First-principles data

## rhombohedral AlRh3Gd2 (R-3m, no. 166), at 7.5 GPa
HSE06 results
volume: 17.1 Å³/atom

## orthorhombic Hf3SiO (Cmcm, no. 63), at 4.5 GPa
PET-MAD-S 1.6 (machine-learned potential) results
volume: 15.3 Å³/atom

## orthorhombic Pt4Zr2HfGe2Si2 (Immm, no. 71)
HSE06 results
volume: 16.5 Å³/atom

## tetragonal SnAg2Ca3 (P4/mmm, no. 123)
HISS results
volume: 27.0 Å³/atom

## TiTa2Mo5 (I4/mmm), +0.8% uniaxial strain along [110]
EAM (force field) results
volume: 16.3 Å³/atom

## tetragonal Rh2YB2C (I4/mmm, no. 139), at 20 GPa
PET-OMat-S (machine-learned potential) results
volume: 11.4 Å³/atom

## monoclinic Y2LaCaTe4 (P2/m, no. 10)
PET-OMAD-S (machine-learned potential) results
volume: 29.7 Å³/atom

## monoclinic ordered SnTe0.125S0.875 (Cm, no. 8)
r2SCAN+rVV10 results
volume: 25.9 Å³/atom

## tetragonal NiCaO2 (P4/mmm, no. 123), at 12 GPa
r2SCAN results
volume: 10.5 Å³/atom

## rhombohedral Ag3Na3As2 (R-3m, no. 166)
PET-OMat-S (machine-learned potential) results
volume: 23.9 Å³/atom

## Fe2Al3 (I4/mmm)
rMS-RPBEl results
volume: 12.4 Å³/atom

## trigonal Eu2H3F (P-3m1, no. 164)
HSE06 results
volume: 13.5 Å³/atom

## HfZr3O8 (P1), +1.5% biaxial strain in the (001) plane
r2SCAN results
volume: 11.5 Å³/atom

## ε-W2C
PBEsol results
volume: 12.4 Å³/atom

## rhombohedral Al7PAs6 (R3m, no. 160), (0001) biaxial strain, ε = +1%
r2SCAN results
volume: 22.8 Å³/atom

## rhombohedral Al2Sc2YN5 (R3m, no. 160), (0001) biaxial strain, ε = -1%
PBEsol results
volume: 10.5 Å³/atom

## monoclinic Ag5Se2Cl (C2/m, no. 12), (001) biaxial strain, ε = +0.8%
HSE06 results
volume: 22.8 Å³/atom

## monoclinic Mo3Se2S2Te2 (Cm, no. 8)
rVV10 results
volume: 22.0 Å³/atom

## monoclinic Ca2SiS4 (P2_1/m, no. 11)
HSE06 results
volume: 22.4 Å³/atom

## CuAg3V4O12 (Immm)
PBEsol results
volume: 10.0 Å³/atom

## U2Ni3Al (P63/mmc), +0.8% uniaxial strain along [11-20]
PBEsol results
volume: 14.6 Å³/atom

## monoclinic AlGa5P4As2 (Cm, no. 8)
LDA results
volume: 20.7 Å³/atom

## monoclinic CuCo6 (C2/m, no. 12)
r2SCAN results
volume: 10.9 Å³/atom

## trigonal AlGa4BAs6 (P3m1, no. 156), (11-20) biaxial strain, ε = +2%
HSE06 results
volume: 22.0 Å³/atom

## LaZnAl2Ge (I4mm)
vdW-DF-C09 results
volume: 19.8 Å³/atom

## 4H-ZnS, (11-20) biaxial strain, ε = +0.5%
Stillinger-Weber (force field) results
volume: 19.8 Å³/atom
measured: unstrained ZnS (4-layer polytype, P63mc): volume = 19.81 Å³/atom (diffraction)

## tetragonal CaO2 (I4/mmm, no. 139), at 12 GPa
SevenNet-0 (machine-learned potential) results
volume: 11.0 Å³/atom

## Ni3CoInBi (P-6m2)
PET-OMat-S (machine-learned potential) results
volume: 14.6 Å³/atom

## tetragonal PdFeP (P4/nmm, no. 129)
rVV10 results
volume: 13.2 Å³/atom

## orthorhombic ordered Cu2Cd0.5Hg0.5Br4 (Amm2, no. 38)
PBEsol results
volume: 26.3 Å³/atom

## rhombohedral IrSnF6 (R-3, no. 148)
SevenNet-l3i5 (machine-learned potential) results
volume: 17.1 Å³/atom

## trigonal BS (P-3m1, no. 164)
r2SCAN+D3(BJ) results
volume: 13.8 Å³/atom